Computed values

Ga2AlN3 (P3m1) ((0001) in-plane biaxial strain of +3%) was studied in PBEsol, where its longitudinal speed of sound in a polycrystal equals 7.742 km/s, its transverse speed of sound in a polycrystal equals 4.623 km/s and its elastic Debye temperature equals 672.4 K.
MgZnO2 (P-6m2) (+2% axial strain in the [1-100] direction) was studied in PBEsol, where its longitudinal speed of sound in a polycrystal equals 6.827 km/s, its transverse speed of sound in a polycrystal equals 3.394 km/s and its elastic Debye temperature equals 506.6 K.
Within PBE, rock-salt NaBr (Fm-3m) is found to have a longitudinal speed of sound in a polycrystal of 3.329 km/s, a transverse speed of sound in a polycrystal of 1.905 km/s and an elastic Debye temperature of 208.8 K. Measurements on it find a longitudinal speed of sound of 3.284 km/s (298 K), a transverse speed of sound of 1.912 km/s (NaCl structure, polycrystal, derived from elastic constants and density, VRH average) and a Debye temperature of 225 K (cubic, single crystal).
Within PET-MAD-S 1.6 (machine-learned potential), TiWCuAl (F-43m) is found to have a longitudinal speed of sound in a polycrystal of 4.666 km/s, a transverse speed of sound in a polycrystal of 1.914 km/s and an elastic Debye temperature of 263.6 K.
Within PET-OMAD-S (machine-learned potential), B3 zinc(II) oxide (at a pressure of 1.5 GPa) is found to have a longitudinal speed of sound in a polycrystal of 5.866 km/s, a transverse speed of sound in a polycrystal of 2.536 km/s and an elastic Debye temperature of 376.0 K. In experiments on ZnO (P63mc) at ambient pressure, the longitudinal speed of sound is 6.33 km/s and the transverse speed of sound is 2868 m/s (ceramic, conventionally sintered, extrapolated to zero porosity, ultrasonic velocity). In experiments on ZnO (wurtzite, P63mc) at ambient pressure, the Debye temperature is 415.8 K (single crystal, 293 K, from elastic constants, ultrasonic pulse).
LaSnPb2 (P4/mmm) was studied in PBEsol, where its longitudinal speed of sound in a polycrystal equals 3.064 km/s, its transverse speed of sound in a polycrystal equals 1.633 km/s and its elastic Debye temperature equals 178.3 K.
Within PET-OMAD-S (machine-learned potential), half-Heusler LiInSi is found to have a longitudinal speed of sound in a polycrystal of 4.783 km/s, a transverse speed of sound in a polycrystal of 2.837 km/s and an elastic Debye temperature of 345.0 K.
Within PET-OMAD-S (machine-learned potential), FeSi-type TcSi is found to have a longitudinal speed of sound in a polycrystal of 6.786 km/s, a transverse speed of sound in a polycrystal of 3.581 km/s and an elastic Debye temperature of 504.2 K.
MgPbSe2 (P4/mmm) was studied in PBEsol, where its longitudinal speed of sound in a polycrystal equals 3.941 km/s, its transverse speed of sound in a polycrystal equals 2.246 km/s and its elastic Debye temperature equals 254.2 K.
Within PET-OMAD-S (machine-learned potential), L21 HfNi2Ga is found to have a longitudinal speed of sound in a polycrystal of 4.326 km/s, a transverse speed of sound in a polycrystal of 1.791 km/s and an elastic Debye temperature of 253.1 K.
Within LDA, Nowotny–Juza LiCdN is found to have a longitudinal speed of sound in a polycrystal of 4.982 km/s, a transverse speed of sound in a polycrystal of 2.297 km/s and an elastic Debye temperature of 336.1 K.
TiCoBi (F-43m) was studied in PET-OMat-S+D3(BJ) (machine-learned potential), where its longitudinal speed of sound in a polycrystal equals 4.741 km/s, its transverse speed of sound in a polycrystal equals 2.572 km/s and its elastic Debye temperature equals 328.4 K.
rock-salt AgCl (Fm-3m) (started as rocksalt) was studied in PBEsol, where its longitudinal speed of sound in a polycrystal equals 3.381 km/s, its transverse speed of sound in a polycrystal equals 1.153 km/s and its elastic Debye temperature equals 143.2 K. Experiment gives AgCl (Fm-3m) a longitudinal speed of sound of 3.132 km/s (rock salt, 293 K, Hill average of single-crystal constants, ultrasonic pulse), a transverse speed of sound of 1.194 km/s (rock salt, 293 K, Hill average of single-crystal constants, ultrasonic pulse) and a Debye temperature of 180 K.
Within PBE, fcc zirconium is found to have a longitudinal speed of sound in a polycrystal of 4.538 km/s, a transverse speed of sound in a polycrystal of 2.248 km/s and an elastic Debye temperature of 263.4 K. Experiment gives Zr (P63/mmc) a transverse speed of sound of 2.25 km/s (polycrystal, 293 K). Experiment gives Zr (hexagonal, P63/mmc) a longitudinal speed of sound of 4650 m/s (298 K). Experiment gives Zr (phase not stated) a Debye temperature of 291 K (mostly from low-temperature calorimetry).
Within PET-OMAD-S (machine-learned potential), L21 YAg2In is found to have a longitudinal speed of sound in a polycrystal of 3.688 km/s, a transverse speed of sound in a polycrystal of 1.734 km/s and an elastic Debye temperature of 212.9 K.
TaRuSb (F-43m) was studied in PET-OMAD-S (machine-learned potential), where its longitudinal speed of sound in a polycrystal equals 4.797 km/s, its transverse speed of sound in a polycrystal equals 2.226 km/s and its elastic Debye temperature equals 279.1 K.
galena (lead sulphide) (at a pressure of 1 GPa) was studied in PET-OMAD-S (machine-learned potential), where its longitudinal speed of sound in a polycrystal equals 3.400 km/s, its transverse speed of sound in a polycrystal equals 1.813 km/s and its elastic Debye temperature equals 205.5 K. Experimentally, PbS (Fm-3m) at ambient pressure has a transverse speed of sound of 2.05 km/s (from the shear modulus and density). Experimentally, PbS (NaCl type, Fm-3m) at ambient pressure has a longitudinal speed of sound of 3460 m/s, or 3.46 km/s and a Debye temperature of 225 K (calorimetric).
PdRh3 (Pm-3m) was studied in PBEsol, where its longitudinal speed of sound in a polycrystal equals 5.961 km/s, its transverse speed of sound in a polycrystal equals 3.215 km/s and its elastic Debye temperature equals 445.4 K.
Within PBEsol, zincblende mercuric telluride is found to have a longitudinal speed of sound in a polycrystal of 2.779 km/s, a transverse speed of sound in a polycrystal of 1.337 km/s and an elastic Debye temperature of 137.4 K. Experiment gives it a longitudinal speed of sound of 2.76 km/s (298 K) and a Debye temperature of 143 K (cubic).
Within PET-OMAD-S (machine-learned potential), B2 YAg is found to have a longitudinal speed of sound in a polycrystal of 3.834 km/s, a transverse speed of sound in a polycrystal of 1.971 km/s and an elastic Debye temperature of 231.2 K.
fluorite-type CoSi2 (Fm-3m) was studied in PET-OMAD-S (machine-learned potential), where its longitudinal speed of sound in a polycrystal equals 7.756 km/s, its transverse speed of sound in a polycrystal equals 4.057 km/s and its elastic Debye temperature equals 582.3 K. Experimentally, it has a Debye temperature of 520 K (calorimetric, low-temperature specific heat).
Within PET-OMAD-S (machine-learned potential), pyrite-type ruthenium disulphide (Pa-3) is found to have a longitudinal speed of sound in a polycrystal of 7.246 km/s, a transverse speed of sound in a polycrystal of 4.348 km/s and an elastic Debye temperature of 587.7 K.
Cs4H3F (Pm-3m) was studied in PBEsol, where its longitudinal speed of sound in a polycrystal equals 2.499 km/s, its transverse speed of sound in a polycrystal equals 1.470 km/s and its elastic Debye temperature equals 157.9 K.
rocksalt sodium fluoride was studied in PBE, where its longitudinal speed of sound in a polycrystal equals 5.635 km/s, its transverse speed of sound in a polycrystal equals 3.330 km/s and its elastic Debye temperature equals 466.0 K. When it is measured, the longitudinal speed of sound is 5.67 km/s (298 K), the transverse speed of sound is 3.33 km/s (cubic, single crystal, 298 K) and the Debye temperature is 491.5 K (from elastic constants, ultrasonic elastic constants at low temperature).